DFT (PBE) run on Pb4CdSnTe6 (No. 164), In-for-Pb substitution (In_Pb) (site 2 of 2), substitution level 1/12 finished: lattice constant a = 4.570 Å, lattice constant c = 22.31 Å, doped-site bond distance d_avg, averaged over the 6 nearest neighbours = 3.200 Å, volume change per atom = -0.666 %
DFT (PBE) run on famatinite-type Cu3SbSe4, I-for-Se substitution (I_Se), substitution level 1/16 finished: lattice constant a = 5.747 Å, lattice constant c = 11.57 Å, doped-site bond distance d_avg, averaged over the 4 nearest neighbours = 2.810 Å, volume change per atom = 1.970 %
PBE+D3(BJ) run on SnSTe (Pm) finished: lattice constant a = 6.732 Å, b-axis length = 3.864 Å, lattice constant c = 12.20 Å, density = 5.827 g cm⁻³, mean NN distance = 2.727 Å, β (conventional cell) = 90.50 °
PBE+D3(BJ) run on InGa3Se2S2 (No. 156), Pb-for-Ga substitution (Pb_Ga) (next to 1 Ga and 3 Se), substitution level 1/12 finished: lattice constant a = 3.794 Å, lattice constant c = 15.86 Å, doped-site bond distance d_avg, averaged over the 4 nearest neighbours = 2.751 Å, volume change per atom = 2.718 %
DFT (PBEsol) run on monoclinic HfO2 (No. 14) finished: lattice constant a = 5.104 Å, b-axis length = 5.188 Å, lattice constant c = 5.266 Å [expt.: a = 5.116, b = 5.172, c = 5.295 Å (on the paper's own axes)]
DFT (PBE) run on YInO3 (No. 161) finished: lattice constant a = 5.685 Å, lattice constant c = 14.96 Å, density = 5.992 g cm⁻³, mean NN distance = 2.172 Å, average distance from Y to its 6 nearest neighbors = 2.299 Å
r2SCAN meta-GGA run on HfTiMo2Si4 (No. 12) finished: lattice constant a = 12.73 Å, b-axis length = 4.076 Å, lattice constant c = 4.761 Å
DFT (PBEsol) run on ZrSn3Te8 (No. 166), As-for-Te substitution (As_Te) (next to 3 Sn), doped with 6.25% arsenic finished: lattice constant a = 7.921 Å, lattice constant c = 20.31 Å, doped-site bond distance d_avg, averaged over the 3 nearest neighbours = 2.726 Å, volume change per atom = -0.931 %
DFT (PBE) run on Sr2HfO4 (Pbam) finished: lattice constant a = 6.081 Å, b-axis length = 10.35 Å, lattice constant c = 3.371 Å, density = 6.542 g cm⁻³, mean NN distance = 2.220 Å, average distance from Hf to its 6 nearest neighbors = 2.139 Å
r2SCAN meta-GGA run on GaAl5N6 (P31m), C substituting for N (site 2 of 3), 1 in 18 finished: lattice constant a = 5.410 Å, lattice constant c = 5.050 Å, doped-site bond distance d_avg, averaged over the 4 nearest neighbours = 1.961 Å, volume change per atom = 1.018 %
DFT (PBE) run on ordered Sc0.5In0.5N (No. 123) finished: lattice constant a = 3.249 Å, lattice constant c = 4.653 Å
DFT (PBE) run on rock-salt AlN finished: lattice constant a = 4.067 Å [expt.: a = 4.045 Å (rock-salt (B1), X-ray powder diffraction)]